When ordered Sn0.125Ge0.75Si0.125 (Cm) (under biaxial strain of -1.5% in the (001) plane) is calculated with PET-OMAD-S (machine-learned potential), the mean atomic volume is 23.3 Å3/atom. When KTaO3 (Pm-3m) (+1.6% biaxial strain in the (001) plane) is calculated with PBE, the energy relative to the unstrained structure is 8.926 meV/atom and the average in-plane normal stress (+ tensile, − compressive) is 6.750 GPa. We ran PET-OMAD-S (machine-learned potential) on TiWN2 (R-3m) and found that its mean atomic volume is 9.6 Å3/atom. We ran PBEsol on Y3CF5 (P-62m) and found that its ΔH_f is -2.88 eV atom⁻¹. We ran PET-MAD-S 1.6+D3(BJ) (machine-learned potential) on ordered AlTe0.25Se0.25S0.5 (P3m1) and found that its second-order elastic constant C44 is 9.03 GPa. We ran PBEsol on CsMgF3 (Pm-3m) (-3% uniaxial strain along [111]) and found that its mean atomic volume is 14.4 Å3/atom. When t-hafnium oxide is calculated with HSE06@PBE, the computed E_g (direct) is 6.550 eV. In the lab, HfO2 (phase not stated) shows a smallest direct gap of 5.9 eV. We ran HSE06@PBE on sodium germanate (Na2GeO3) (Cmc21) and found that its computed E_g (direct) is 5.078 eV. When lead hafnate (PbHfO3) (P4mm) is calculated with PBEsol, the mean atomic volume is 14.0 Å3/atom. In the lab, PbHfO3 (Pbam) shows a volume of 14.10 Å³/atom (100 K, diffraction). We ran PBE+D3 on ordered AlAs0.5Sb0.5 (Pmm2) and found that its hole eff. mass (directional harmonic avg.) is 0.202 m_0. We ran PBE on PbSi5C4Ge2 (P3m1) (remark: doubtful: it includes the strain energy of another functional's geometry) and found that its ΔH_f is 0.45 eV atom⁻¹. We ran r2SCAN on Al4N3F3 (C2) (under biaxial strain of -1% in the (001) plane) and found that its mean atomic volume is 9.5 Å3/atom. When Sn2HfSiO8 (Cmm2) (-2.25% [010] uniaxial strain, lateral dimensions fixed) is calculated with PBEsol, the hole eff. mass (directional harmonic avg.) is 1.634 m_0, the energy relative to the unstrained structure is 9.264 meV/atom and the uniaxial stress (tension positive) is -11.74 GPa. When VTi5C6 (C2/m) is calculated with r2SCAN, the mean atomic volume is 9.9 Å3/atom. When L12 In3Sc is calculated with PET-OMAD-S (machine-learned potential), the mean atomic volume is 22.0 Å3/atom. As measured, it has a volume of 22.18 Å³/atom (diffraction). We ran MACE-MPA-0+D3(BJ) (machine-learned potential) on carbon dioxide (CO2) (Fd-3m) and found that its ΔH_f is -0.44 eV atom⁻¹. We ran PBEsol on NiAl5 (R-3c) and found that its calculated density is 3.652 g/cm³, its mean nearest-neighbour distance is 2.701 angstrom, its unit-cell edge length a is 4.699 angstrom, its c-axis length is 27.62 angstrom and its average Ni-site bond length (12 nearest neighbors) is 2.745 angstrom. When WSnLi6S8 (P-42m) (in the unit cell of Li6GeWS8) is calculated with PBE (remark: doubtful: the gap is so narrow that the bands may be crossed or inverted), the computed E_g (direct) is 0.265 eV. We ran PBE+D3(BJ) on BiCuPCl (P3m1) (remark: doubtful) and found that its mean electronic dielectric constant ε_∞ is 18.17 and its n_avg (long-wavelength limit, mean over directions) is 4.263. When Sn2F3I (Cmcm) is calculated with LDA, the hole eff. mass (directional harmonic avg.) is 0.543 m_0. When SnHfZn2O6 (R3) (-0.5% uniaxial strain parallel to [0001]) is calculated with PBE, the electron effective mass is 0.28 m_0. When Mn3S2Se (I-4m2) (under biaxial strain of -3.6% in the (001) plane, other dimensions fixed) is calculated with PBE (remark: not the ground state), the mean nearest-neighbour distance is 2.404 angstrom, the distance from selenium to the closest atom in its first coordination shell is 2.503 angstrom and the maximum distance from Se to its first-shell neighbors is 2.503 angstrom. When WSnO5 (Pm) is calculated with PBEsol, the mean atomic volume is 13.6 Å3/atom. We ran r2SCAN on NiAuAg6In4 (Cm) (+2% biaxial strain in the (010) plane) and found that its D(E) averaged from about 0.4 eV below to about 0.4 eV above E_F is 0.346 states/eV per atom, its energy relative to the unstrained structure is 4.797 meV/atom and its average in-plane normal stress (+ tensile, − compressive) is 2.055 GPa. We ran PBEsol on Zn2CdSeTe2 (Cm) (under biaxial strain of -1.2% in the (010) plane) and found that its hole eff. mass (directional harmonic avg.) is 0.178 m_0, its energy relative to the unstrained structure is 2.312 meV/atom and its average in-plane normal stress (+ tensile, − compressive) is -1.114 GPa. When BaCu2S2 (I4/mmm) (+2% uniaxial strain along [100]) is calculated with PET-MAD-S 1.6 (machine-learned potential) (remark: without LO-TO splitting), the top zone-centre optical mode is 288 cm-1. When TaLi2SbO6 (R3) (under biaxial strain of +1.2% in the (11-20) plane) is calculated with PBEsol (remark: doubtful), the electron effective mass is 0.67 m_0. We ran optB88-vdW on Cu3Mg2O5 (Imm2) and found that its computed energy gap is 0.00 eV. When B3 magnesium sulfide is calculated with LDA, the hole eff. mass (directional harmonic avg.) is 0.647 m_0. When ordered Cd0.5Zn0.5S (P3m1) (under biaxial strain of +1.5% in the (11-20) plane) is calculated with PBEsol+D3, the hole eff. mass (directional harmonic avg.) is 0.412 m_0. When AlMo4Se8 (R3m) is calculated with PBE, the calculated density is 6.368 g/cm³, the mean nearest-neighbour distance is 2.455 angstrom, the unit-cell edge length a is 7.315 angstrom, the c-axis length is 17.60 angstrom and the min. NN distance for Mo is 2.469 angstrom. When Cu2Ni2Co (R3m) (under biaxial strain of +0.75% in the (0001) plane) is calculated with PBEsol, the net spin moment is 0.45 Bohr magnetons per atom.